Computed values

## dittmarite-type KNiPO4·H2O
r2SCAN+U results
volumetric mass density: 3.26 g cm⁻³
energy relative to the most stable decomposition products: -15 meV/atom

## NaCl-type GdAs
r²SCAN results
max. atomic moment: 7.03 μB
magnetization: 0.00 T
abs(P(EF)): 0.0 %
ferromagnetic stabilization energy relative to the lowest competing magnetic order: -4 meV per magnetic atom

## monoclinic FeAl(PO4)2 (space group C2)
r2SCAN+U results
volumetric mass density: 2.37 g cm⁻³
energy relative to the most stable decomposition products: 18 meV/atom

## orthorhombic ZrCuP (space group Pnma)
r²SCAN results
volumetric mass density: 6.91 g cm⁻³
energy relative to the most stable decomposition products: 141 meV/atom
DOS(EF): 0.20 per eV per atom

## tetragonal NpPt15Al4 (space group P4/m)
r²SCAN results
volumetric mass density: 17.67 g cm⁻³
energy relative to the most stable decomposition products: 34 meV/atom
cohesive energy: 5.93 eV per atom
DOS(EF): 0.60 per eV per atom

## monoclinic Cs3HoTe3 (space group C2/m)
GGA-PBE results
remark: 4f moments left out
magnetization M: 0.00 Bohr magnetons per atom

## cubic ZrNbF6 (space group Fm-3m)
GGA-PBE results
heat of formation: -3.07 eV per atom

## Tb5Pt2Bi (space group I4/mcm)
GGA-PBE results
remark: 4f moments left out
magnetization M: 0.00 Bohr magnetons per atom

## trigonal Mg2ZnP2 (space group P3m1)
LAK results
average volume per atom: 18.5 A^3/atom

## Rb2Pb2O3 (space group I213)
DD-r2SCANH with spin-orbit coupling results
energy by which the lowest direct gap exceeds the band gap with the DD-r2SCANH functional: 0.01 eV

## tetragonal BaRuSbF (space group P4/nmm), spin-restricted
r²SCAN results
average volume per atom: 22.9 A^3/atom

## cubic Cs2ScCrF6 (space group Fm-3m)
r2SCAN+U results
remark: the magnetic order is undecided
max. atomic moment: 4.11 μB
magnetization: 0.33 T
ferromagnetic stabilization energy relative to the lowest competing magnetic order: 0.0 meV per magnetic atom

## orthorhombic AgCoF3 (space group Cmmm)
r2SCAN+U results
average volume per atom: 12.3 A^3/atom

## trigonal La2H3Se (space group P-3m1), compare: mixture
GGA-PBE results
volume per atom (PBE): 16.69 A^3/atom
ΔEf (PBE): -1.022 eV per atom

## URuGe (space group Pnma)
r²SCAN results
average volume per atom: 18.9 A^3/atom

## hexagonal ordered K0.5Na0.5Te (space group P6_3/mmc)
r2SCAN+rVV10 results
magnetization M: 0.00 Bohr magnetons per atom

## rhombohedral TlMnScSe3 (space group R3m)
r²SCAN results
magnetisation with non-collinear order allowed: 0.00 T
resultant moment per magnetic site with spin orientations relaxed: 0.00 μB

## orthorhombic YCuZn (space group Pnma)
r²SCAN results
magnetization M: 0.00 Bohr magnetons per atom

## rhombohedral Hg2HfI6 (space group R-3)
vdW-DF3-opt2 results
magnetization M: 0.00 Bohr magnetons per atom

## monoclinic Tl2Hg3Te4 (space group C2/c)
HSE results
calculated band gap Eg: 1.50 eV
observed: optical gap = 0.9 eV (at an unstated temperature)

## YNi2Sn2 (space group P21/m)
GGA-PBE results
volumetric mass density: 7.53 g cm⁻³
energy relative to the most stable decomposition products: 21 meV/atom
cohesive energy: 4.50 eV per atom
DOS(EF): 0.57 per eV per atom

## Pb2HfTiO6 (space group P4mm)
HSE results
average volume per atom: 13.6 A^3/atom

## trigonal Cu2B2S3 (space group P31m)
GGA-PBE results
magnetization M: 0.00 Bohr magnetons per atom

## monoclinic ZnGaSbTe (space group Cm)
HSE results
calculated band gap Eg: 1.38 eV

## AgInTe2 (space group I-42d)
GGA-PBE results
heat of formation: -0.29 eV per atom
observed: formation enthalpy = -123 kJ/mol

## tetragonal MgIn2F4 (space group I4/mmm)
r²SCAN results
volumetric mass density: 4.74 g cm⁻³
energy relative to the most stable decomposition products: 115 meV/atom
cohesive energy: 4.03 eV per atom

## tetragonal HfCuPO (space group P4/nmm)
HSE results
average volume per atom: 13.0 A^3/atom

## tetragonal LaLu2Y2S5 (space group I4/mmm)
r²SCAN results
heat of formation: -2.18 eV per atom

## Rb2RhO2 (space group C2/m)
r²SCAN results
remark: the magnetic order is undecided
max. atomic moment: 0.48 μB
magnetization: 0.00 T
ferromagnetic stabilization energy relative to the lowest competing magnetic order: -0.7 meV per magnetic atom

## cubic perovskite BaFeO3
r2SCAN+rVV10 results
heat of formation: -2.28 eV per atom

## monoclinic NaLa2RhO6 (space group P2_1/c)
r²SCAN results
average volume per atom: 13.2 A^3/atom

## cubic TaRe2Al (space group Fm-3m)
r²SCAN results
elastic shear modulus: 109 GPa
E-modulus: 287 GPa